Computed values

Co3CeB2 [P6/mmm] was studied in vdW-DF-cx, where its unit-cell edge length a equals 4.992 Å and its c equals 3.005 Å. In the lab, it shows a = 5.058 Å (298 K).

rock salt europium telluride was studied in revPBE+D3, where its unit-cell edge length a equals 6.401 Å. In the lab, it shows a = 6.603 Å (NaCl type).

Within PBE+D3, B1 yttrium antimonide is found to have a unit-cell edge length a of 6.125 Å. In experiments on it, a = 6.165 Å (NaCl type).

Within PBE0, manganese distannide [I4/mcm] is found to have a unit-cell edge length a of 6.947 Å and a c of 5.533 Å. Measurements on it find a = 6.66 Å (tI12).

Within revPBE+D3, Cu2CsI3 [Cmcm] is found to have a unit-cell edge length a of 10.354 Å, a b of 12.986 Å and a c of 5.964 Å. As measured, it has a = 10.505, b = 13.147, c = 6.072 Å (diffraction, on the paper's own axes).

rubidium chlorate [R3m] was studied in revTPSS, where its unit-cell edge length a equals 6.041 Å and its c equals 9.231 Å. Experiment gives it a = 6.092, c = 8.129 Å (KBrO3 type).

Within OFR2, CdI2-type titanium ditelluride is found to have a unit-cell edge length a of 3.759 Å and a c of 6.574 Å. When it is measured, a = 3.777, c = 6.498 Å (CdI2 type, X-ray diffraction).

Within RPBE, calciotantite (Ta4CaO11) is found to have a unit-cell edge length a of 6.325 Å and a c of 12.416 Å. In the lab, it shows a = 6.217, c = 12.271 Å (X-ray diffraction).

potassium chloride was studied in B3LYP, where its unit-cell edge length a equals 6.399 Å. Experiment gives it a = 6.293 Å (diffraction calibration standard).

Within BEEF-vdW, calcite-type gallium borate [R-3c] is found to have a unit-cell edge length a of 4.638 Å and a c of 14.479 Å. In the lab, it shows a = 4.571, c = 14.192 Å (single crystal, 293 K, single-crystal X-ray diffraction).

Within rev-vdW-DF2, C [Fd-3m] is found to have a unit-cell edge length a of 3.566 Å. When it is measured, a = 3.56 Å (diamond).

Within r²SCAN, orthorhombic zinc silicon nitride is found to have a unit-cell edge length a of 5.234 Å, a b of 6.255 Å and a c of 5.024 Å. Measurements on ZnSiN2 (Pna21) find a = 5.246, b = 6.28, c = 5.022 Å (powder XRD, on the paper's own axes).

Within vdW-DF3-opt2, NdFeO3 [Pnma] is found to have a unit-cell edge length a of 5.639 Å, a b of 7.732 Å and a c of 5.420 Å. When it is measured, a = 5.59, b = 7.76, c = 5.45 Å (orthorhombic perovskite, 300 K, Pnma setting, neutron powder diffraction, on the paper's own axes).

hexagonal chromium disilicide was studied in r²SCAN, where its unit-cell edge length a equals 4.362 Å and its c equals 6.310 Å. Experimentally, it has a = 4.42 Å (γ hP9).

Within LAK, Cr5B3 [I4/mcm] is found to have a unit-cell edge length a of 5.600 Å and a c of 10.142 Å. In the lab, it shows a = 5.37, c = 10.188 Å (diffraction).

In2Ag2GeSe6 [Cc] was studied in LDA, where its unit-cell edge length a equals 12.467 Å, its b equals 7.395 Å, its c equals 12.452 Å and its unit cell parameter beta equals 110.23 degrees. In the lab, it shows a = 12.692, b = 7.492, c = 12.644 Å (on the paper's own axes).

defect chalcopyrite mercury gallium selenide was studied in HSEsol, where its unit-cell edge length a equals 5.725 Å and its c equals 10.756 Å. Experimentally, it has a = 5.715, c = 10.78 Å (defect chalcopyrite, 298 K).

chalcopyrite zinc germanium phosphide was studied in r²SCAN, where its unit-cell edge length a equals 5.450 Å and its c equals 10.734 Å. Measurements on it find a = 5.46, c = 10.75 Å (CuFeS2 type).

Within r²SCANh, rhombohedral vanadium sesquioxide is found to have a unit-cell edge length a of 5.007 Å and a c of 13.860 Å. As measured, it has a = 4.952, c = 14.005 Å (corundum, 298 K).

D8m pentamolybdenum trisilicide was studied in r²SCAN+D3, where its unit-cell edge length a equals 9.600 Å and its c equals 4.870 Å. Experiment gives it a = 9.62, c = 4.9 Å (pure, not carbon-stabilised).

Gd5Si3 [P6_3/mcm] was studied in PBE, where its unit-cell edge length a equals 8.589 Å and its c equals 6.403 Å. Experiment gives it a = 8.51 Å.

Within r²SCAN+rVV10, thallium bismuth telluride [R-3m] is found to have a unit-cell edge length a of 4.522 Å and a c of 23.504 Å. Experiment gives it a = 4.526, c = 23.116 Å (CsCl2I type).

potassium titanyl arsenate [Pna2_1] was studied in r²SCAN+D4, where its unit-cell edge length a equals 13.098 Å, its b equals 6.565 Å and its c equals 10.748 Å. Experimentally, it has a = 13.138, b = 6.582, c = 10.787 Å (diffraction, on the paper's own axes).

Within r²SCAN, Sc5Sn3 [P63/mcm] is found to have a unit-cell edge length a of 8.425 Å and a c of 6.096 Å. Experimentally, it has a = 8.35, c = 6.055 Å (diffraction).

Within r²SCAN, ZnYCsSe3 [Cmcm] is found to have a unit-cell edge length a of 4.159 Å, a b of 16.092 Å and a c of 10.981 Å. In the lab, it shows a = 4.141, b = 15.815, c = 10.928 Å (153 K, diffraction, on the paper's own axes).

Within revPBE, 6H-B NiBa3Sb2O9 is found to have a unit-cell edge length a of 5.912 Å and a c of 14.633 Å. Experimentally, it has a = 5.837, c = 14.392 Å (hexagonal elpasolite, X-ray diffraction).

Within HSEsol, strontium gallate [P2_1/c] is found to have a unit-cell edge length a of 8.318 Å, a b of 8.922 Å, a c of 10.612 Å and a unit cell parameter beta of 94.11 degrees.

Within r²SCAN+D3, mullite-type Fe4Bi2O9 (remark: D3 may have made this false) is found to have a unit-cell edge length a of 7.958 Å, a b of 8.421 Å and a c of 5.988 Å. In the lab, it shows a = 7.94, b = 8.44, c = 6.01 Å (diffraction, on the paper's own axes).

half-Heusler ZrCoSb [F-43m] was studied in PBE, where its unit-cell edge length a equals 6.097 Å. Experimentally, ZrCoSb (F-43m) has a = 6.074 Å (300 K, powder XRD).

Within SCAN, Li2O [Fm-3m] is found to have a unit-cell edge length a of 4.568 Å. Experimentally, it has a = 4.62 Å (fluorite, X-ray diffraction).

Within PBE+D3, hexagonal rhenium diboride is found to have a unit-cell edge length a of 2.888 Å and a c of 7.459 Å. Experimentally, it has a = 2.9, c = 7.478 Å (hexagonal, powder).

Within r²SCAN, Ce15B8N25 [R-3c] is found to have a unit-cell edge length a of 14.226 Å and a c of 20.911 Å. As measured, Ce15B8N25 (R-3c) has a = 14.5, c = 21.155 Å (diffraction).